According to r²SCAN+U, the lithium molybdenum fluoride Li$_2$MoF$_6$ (space group P2$_1$/c, monoclinic) has a theoretical smallest valence-to-conduction band separation at the same k-point of 2.07 eV.
According to HSE06, scheelite-type NaReO$_4$ has a theoretical smallest valence-to-conduction band separation at the same k-point of 5.13 eV.
According to HSE06, the mercury vanadium oxide Hg$_3$V$_2$O$_8$ (space group P2$_1$/c, monoclinic) has a theoretical smallest valence-to-conduction band separation at the same k-point of 4.01 eV.
According to r²SCAN, the silver cadmium vanadium oxide AgCdVO$_4$ (space group Cmcm, orthorhombic) has a theoretical smallest valence-to-conduction band separation at the same k-point of 1.79 eV.
At the HSE06 level, NaGaOSe (space group Pmc21) shows a theoretical smallest valence-to-conduction band separation at the same k-point of 3.48 eV.
According to r²SCAN, Pb2InSbO6 (space group R3) has a theoretical smallest valence-to-conduction band separation at the same k-point of 2.84 eV.
According to HSE06, SnGeOF2 (space group C2/m) has a theoretical smallest valence-to-conduction band separation at the same k-point of 3.61 eV.
At the HSE06+D3 level, the strontium magnesium sulfide SrMgS$_4$ (space group I422, tetragonal) shows a theoretical smallest valence-to-conduction band separation at the same k-point of 2.61 eV, a mass per unit volume of 3.33 g/cm3 and a ΔE vs. competing phases of 182 meV atom⁻¹.
According to HSE06, Ga(NH3)F2 (space group P1) has a theoretical smallest valence-to-conduction band separation at the same k-point of 5.36 eV.
According to HSE06, the thallium bismuth titanium oxide TlBiTi$_2$O$_6$ (space group R3m, rhombohedral) has a theoretical smallest valence-to-conduction band separation at the same k-point of 2.37 eV, a theoretical E$_g$^SOC of 2.18 eV, a mass per unit volume of 7.71 g/cm3 and a ΔE vs. competing phases of 116 meV atom⁻¹.
According to HSE06, ReSbO$_6$ (space group R-3, rhombohedral) has a theoretical smallest valence-to-conduction band separation at the same k-point of 3.49 eV.
At the HSE06 level, Ag$_2$BaSiTe$_4$ (space group I-42m, tetragonal) shows a theoretical smallest valence-to-conduction band separation at the same k-point of 0.62 eV.
According to HSE06, the rubidium vanadium chloride RbVCl$_6$ (space group F-43m, cubic) has a theoretical smallest valence-to-conduction band separation at the same k-point of 1.86 eV.
At the HSE06 level, SrPbO2 (space group C2/c) shows a theoretical smallest valence-to-conduction band separation at the same k-point of 2.24 eV.
At the HSE06+D3 level, PbHg2SeS2 (space group P1) shows a theoretical smallest valence-to-conduction band separation at the same k-point of 2.34 eV, a mass per unit volume of 8.27 g/cm3 and a ΔE vs. competing phases of 32 meV atom⁻¹.
Experiment gives Sb2O3 (Pccn) a band gap of 3.32 eV (powder, UV-Vis diffuse reflectance). At the HSE06 level, Sb$_2$O$_3$ (space group Cmc2$_1$, orthorhombic) shows a theoretical smallest valence-to-conduction band separation at the same k-point of 3.85 eV.
At the HSE06 level, ordered TlI$_{0.5}$Br$_{0.5}$ (space group Fm-3m, cubic) shows a theoretical smallest valence-to-conduction band separation at the same k-point of 2.39 eV.
Measurements on KCuZrSe3 (Cmcm) find a band gap of 0.9 eV (powder, diffuse reflectance). According to HSE06, KCuZrSe3 (space group Cmcm) has a theoretical smallest valence-to-conduction band separation at the same k-point of 1.01 eV.
At the HSE06 level, ThOBr$_2$ (space group P2$_1$/m, monoclinic) shows a theoretical smallest valence-to-conduction band separation at the same k-point of 5.18 eV.
According to HSE06, Sr3YbS4 (space group Pm-3m) has a theoretical smallest valence-to-conduction band separation at the same k-point of 1.82 eV.
According to PBEsol, the potassium scandium fluoride KScF$_4$ (space group Cmcm, orthorhombic) has a theoretical smallest valence-to-conduction band separation at the same k-point of 6.36 eV.
According to r²SCAN, LiHCl$_2$ (space group P-42$_1$m, tetragonal) has a theoretical smallest valence-to-conduction band separation at the same k-point of 6.87 eV.
At the HSE06 level, KPO$_2$Br$_2$ (space group C2/c, monoclinic) shows a theoretical smallest valence-to-conduction band separation at the same k-point of 4.92 eV.
At the HSE06 level, PbLaSbO6 (space group P312) shows a theoretical smallest valence-to-conduction band separation at the same k-point of 3.94 eV, a mass per unit volume of 7.04 g/cm3 and a ΔE vs. competing phases of 8 meV atom⁻¹.